[DFT (PBEsol)] CsCaI2Br (Pmmm), -2% biaxial strain in the (001) plane: a = 4.381 Å, length of lattice vector b = 5.437 Å, unit-cell edge length c = 8.352 Å, ρ_calc = 4.230 g/cc, average nearest-neighbour interatomic distance = 3.138 Å, minimum first-shell coordination distance d_min of Br = 2.718 Å; vs measured: CsCaI2Br (phase not stated): density = 3.9 g/cm³ (single crystal, Eu-doped)
[DFT (PBEsol)] wurtzite CdSe (P63mc): a = 4.302 Å, unit-cell edge length c = 7.021 Å, ρ_calc = 5.648 g/cc, average nearest-neighbour interatomic distance = 2.633 Å; vs measured: a = 4.3, c = 7.007 Å (wurtzite), density = 5.74 g/cm³ (300 K)
[DFT (PBEsol)] CdScAlO4 (cadmium scandium aluminum oxide) (R3m): a = 3.285 Å, unit-cell edge length c = 27.60 Å, ρ_calc = 4.796 g/cc, average nearest-neighbour interatomic distance = 2.031 Å
[DFT (PBEsol)] ZnSO4 (F-43m), pressurized to 1.5 GPa: a = 7.740 Å, ρ_calc = 2.312 g/cc, average nearest-neighbour interatomic distance = 1.535 Å, minimum first-shell coordination distance d_min of O = 1.464 Å, d_max from O to its first coordination shell = 1.464 Å, volumetric strain = -1.826 %; vs measured: ZnSO4 (zinkosite, Pnma) at ambient pressure: density = 3.883 g/cm³ (298 K)
[DFT (PBEsol)] TiSi2O6 (C222), (100) plane strained biaxially by -0.75%: a = 5.215 Å, length of lattice vector b = 9.385 Å, unit-cell edge length c = 5.798 Å, ρ_calc = 2.341 g/cc, average nearest-neighbour interatomic distance = 1.648 Å, minimum first-shell coordination distance d_min of O = 1.626 Å
[DFT (PBEsol)] InGa2AlP4 (indium gallium aluminum phosphide) (P-4m2): a = 3.921 Å, unit-cell edge length c = 11.15 Å, ρ_calc = 3.924 g/cc, average nearest-neighbour interatomic distance = 2.387 Å
[DFT (PBE)] IrWO5 (iridium tungsten oxide) (Amm2), (001) plane strained biaxially by +0.8%: a = 3.829 Å, length of lattice vector b = 3.993 Å, unit-cell edge length c = 12.44 Å, ρ_calc = 7.961 g/cc, average nearest-neighbour interatomic distance = 1.917 Å, minimum first-shell coordination distance d_min of W = 1.802 Å
[DFT (PBEsol)] Ge2SiC (Pmm2), pressurized to 3 GPa: a = 3.308 Å, length of lattice vector b = 3.766 Å, unit-cell edge length c = 10.41 Å, ρ_calc = 4.747 g/cc, average nearest-neighbour interatomic distance = 2.142 Å, minimum first-shell coordination distance d_min of C = 1.903 Å
[DFT-LDA] KMgSb (potassium magnesium antimonide) (P4/nmm), (110) plane strained biaxially by -3%: a = 4.694 Å, unit-cell edge length c = 7.807 Å, ρ_calc = 3.579 g/cc, average nearest-neighbour interatomic distance = 3.047 Å, minimum first-shell coordination distance d_min of Mg = 2.858 Å, d_max from Mg to its first coordination shell = 2.858 Å; vs measured: unstrained KMgSb (P4/nmm): a = 4.812, c = 8.202 Å
[PBE+D3(BJ)] MoVS4 (molybdenum vanadium sulfide) (P-6m2), (0001) plane strained biaxially by +0.5%: a = 3.161 Å, unit-cell edge length c = 11.79 Å, ρ_calc = 4.478 g/cc, average nearest-neighbour interatomic distance = 2.375 Å, minimum first-shell coordination distance d_min of Mo = 2.401 Å, d_max from Mo to its first coordination shell = 2.401 Å
[DFT (PBE)] LiCuCl2 (lithium copper chloride) (P4/mmm): a = 3.633 Å, unit-cell edge length c = 5.131 Å, ρ_calc = 3.466 g/cc, average nearest-neighbour interatomic distance = 2.566 Å
[r2SCAN meta-GGA] Cr2I2ClBr3, freestanding sheet: a = 6.610 Å, length of lattice vector b = 11.17 Å, average nearest-neighbour interatomic distance = 2.513 Å, geometric thickness (center to center of the outermost atoms) = 3.116 Å, minimum first-shell coordination distance d_min of Cl = 2.375 Å, d_max from Cl to its first coordination shell = 2.375 Å
[DFT (PBEsol)] CuGaS2 (copper gallium sulfide) (P3m1), (0001) plane strained biaxially by +1%: a = 3.788 Å, unit-cell edge length c = 6.129 Å, ρ_calc = 4.304 g/cc, d_max from S to its first coordination shell = 2.410 Å, strain perpendicular to the (0001) plane = -0.603 %; vs measured: unstrained CuGaS2 (chalcopyrite, I-42d): density = 4.35 g/cm³
[DFT (PBEsol)] Ni2PClBr2, freestanding sheet, uniaxial strain εyy = -3%, y in-plane and ⊥ shortest lattice vector: a = 3.457 Å, length of lattice vector b = 4.511 Å, average nearest-neighbour interatomic distance = 2.313 Å, geometric thickness (center to center of the outermost atoms) = 5.295 Å, minimum first-shell coordination distance d_min of Br = 2.381 Å, d_max from Br to its first coordination shell = 2.408 Å
[r2SCAN meta-GGA] ordered Ga0.8Al0.2As (Imm2), +2.25% [010] uniaxial strain: a = 4.009 Å, length of lattice vector b = 20.48 Å, unit-cell edge length c = 5.614 Å, ρ_calc = 4.903 g/cc, average nearest-neighbour interatomic distance = 2.456 Å, minimum first-shell coordination distance d_min of Al = 2.452 Å
[DFT (PBEsol)] NaAgSc2S4 (sodium silver scandium sulfide) (C2/m), pressurized to 1 GPa: a = 14.40 Å, length of lattice vector b = 3.659 Å, unit-cell edge length c = 6.328 Å, ρ_calc = 3.869 g/cc, average nearest-neighbour interatomic distance = 2.589 Å, average distance from the Sc site to its 6 nearest neighbors = 2.565 Å
[DFT (PBE)] tetragonal Fe2As (P4/nmm), (001) plane strained biaxially by +1.5%: a = 3.725 Å, unit-cell edge length c = 5.717 Å, ρ_calc = 7.813 g/cc, average nearest-neighbour interatomic distance = 2.411 Å, minimum first-shell coordination distance d_min of As = 2.398 Å, d_max from As to its first coordination shell = 2.647 Å; vs measured: unstrained Fe2As (Cu2Sb type, P4/nmm): a = 3.634, c = 5.985 Å
[DFT (PBE)] HgZnSeTe (Pmm2): a = 4.354 Å, length of lattice vector b = 4.406 Å, unit-cell edge length c = 6.247 Å, ρ_calc = 6.547 g/cc, average nearest-neighbour interatomic distance = 2.620 Å, minimum first-shell coordination distance d_min of Se = 2.544 Å
[r2SCAN meta-GGA] CoNiGe2 (Pmc21): a = 3.398 Å, length of lattice vector b = 5.901 Å, unit-cell edge length c = 5.220 Å, ρ_calc = 8.341 g/cc, average nearest-neighbour interatomic distance = 2.318 Å
[PBE+D3(BJ)] MoWS3Te (P3m1), (0001) plane strained biaxially by +3%: a = 3.327 Å, unit-cell edge length c = 12.39 Å, ρ_calc = 7.041 g/cc, average nearest-neighbour interatomic distance = 2.482 Å, minimum first-shell coordination distance d_min of W = 2.447 Å, d_max from W to its first coordination shell = 2.449 Å
[DFT (PBEsol)] Pt2GeSi (Pmn21), +1.5% uniaxial strain along [010]: a = 3.598 Å, length of lattice vector b = 5.791 Å, unit-cell edge length c = 5.985 Å, ρ_calc = 13.07 g/cc, average nearest-neighbour interatomic distance = 2.466 Å, minimum first-shell coordination distance d_min of Ge = 2.507 Å
[DFT (PBEsol)] HgCu3S4 (mercury copper sulfide) (Pm), pressurized to 4.5 GPa: a = 6.271 Å, length of lattice vector b = 3.596 Å, unit-cell edge length c = 6.279 Å, ρ_calc = 6.092 g/cc, average nearest-neighbour interatomic distance = 2.219 Å, average distance from the Cu site to its 4 nearest neighbors = 2.205 Å
[PBE+U] FeInF5 (iron indium fluoride) (Cmcm): a = 4.036 Å, length of lattice vector b = 10.57 Å, unit-cell edge length c = 10.29 Å
[DFT (PBE)] chalcopyrite GaCuSe2, (001) plane strained biaxially by +1.5%: a = 5.757 Å, unit-cell edge length c = 11.07 Å, ρ_calc = 5.272 g/cc, average nearest-neighbour interatomic distance = 2.453 Å, minimum first-shell coordination distance d_min of Ga = 2.479 Å, d_max from Ga to its first coordination shell = 2.479 Å; vs measured: unstrained GaCuSe2 (I-42d): a = 5.618 Å; unstrained GaCuSe2 (chalcopyrite, I-42d): density = 5.56 g/cm³